AuIn2 (Fm-3m, cubic), biaxial ε∥ = -2%, (001) plane by r²SCAN => ρph(300 K) in the ab plane 7.344 μΩ·cm, ρph(300 K) along c 6.752 μΩ·cm, λep 0.386, electronic MFP λe (T = 300 K) 16.45 nm; vs measured: unstrained AuIn2 (Fm-3m): resistivity = 8 μΩ cm (295 K, quoted from Jan et al.), resistivity = 6.3 μΩ cm (273 K)
AlTi (P63/mmc, hexagonal) by r²SCAN => ρph(300 K) in the ab plane 28.85 μΩ·cm, ρph(300 K) along c 60.04 μΩ·cm, λep 0.792, electronic MFP λe (T = 300 K) 3.237 nm; vs measured: AlTi (P4/mmm): resistivity = 31 μΩ cm (295 K)
φ-AgIn2 (I4/mcm, tetragonal), biaxial ε∥ = +1%, (001) plane by r²SCAN => ρph(300 K) in the ab plane 13.98 μΩ·cm, ρph(300 K) along c 14.72 μΩ·cm, λep 0.854, electronic MFP λe (T = 300 K) 7.319 nm
body-centered cubic Li, biaxial ε∥ = -2.25%, (111) plane by r²SCAN => ρph(300 K) in the ab plane 9.934 μΩ·cm, ρph(300 K) along c 11.11 μΩ·cm, λep 0.482, electronic MFP λe (T = 300 K) 12.50 nm; vs measured: unstrained Li (Im-3m): resistivity = 8.55 μΩ cm (273 K, conductivity), resistivity = 9.26 μΩ cm (given as conductivity); unstrained Li (phase not stated): electron–phonon coupling constant = 0.41 (empirical, from tunnelling, Tc and specific heat)
HfTi3N4 (P-6m2, hexagonal) by GGA-PBEsol => ρph(300 K) in the ab plane 30.04 μΩ·cm, ρph(300 K) along c 10.63 μΩ·cm, λep 0.376, electronic MFP λe (T = 300 K) 7.523 nm
Nb2AlC MAX phase by r²SCAN => ρph(300 K) in the ab plane 11.85 μΩ·cm, ρph(300 K) along c 60.19 μΩ·cm, λep 0.346, electronic MFP λe (T = 300 K) 8.996 nm; vs measured: resistivity = 39 μΩ cm (211 MAX phase, 300 K), resistivity = 29 μΩ cm (300 K)
fcc Ca, biaxial ε∥ = +2%, (111) plane by r²SCAN => ρph(300 K) in the ab plane 5.674 μΩ·cm, ρph(300 K) along c 5.178 μΩ·cm, electronic MFP λe (T = 300 K) 26.11 nm; vs measured: unstrained Ca (Fm-3m): resistivity = 3.45 μΩ cm (298 K), resistivity = 3.42 μΩ cm (under normal conditions)
3R-CaSi2 (R-3m, rhombohedral) by GGA-PBEsol => ρph(300 K) in the ab plane 40.06 μΩ·cm, ρph(300 K) along c 27.70 μΩ·cm, λep 0.166, electronic MFP λe (T = 300 K) 13.28 nm; vs measured: resistivity = 33.2 μΩ cm (3-layer polytype, polycrystal, 273 K)
BaIn4 (I4/mmm, tetragonal) by GGA-PBEsol (remark: doubtful: the k-mesh, or the interpolation on it, may be too coarse) => ρph(300 K) in the ab plane 24.61 μΩ·cm, ρph(300 K) along c 55.45 μΩ·cm, λep 0.344, electronic MFP λe (T = 300 K) 10.60 nm
Pt2Ga3 (P-3m1, trigonal), biaxial ε∥ = +1.5%, (0001) plane by GGA-PBEsol => ρph(300 K) in the ab plane 14.78 μΩ·cm, ρph(300 K) along c 25.03 μΩ·cm, λep 0.410, electronic MFP λe (T = 300 K) 10.46 nm
hexagonal TaB2 by GGA-PBEsol (remark: doubtful) => ρph(300 K) in the ab plane 9.512 μΩ·cm, ρph(300 K) along c 9.366 μΩ·cm, λep 0.855; vs measured: resistivity = 14 μΩ cm (295 K, handbook value), resistivity = 33 μΩ cm (298 K)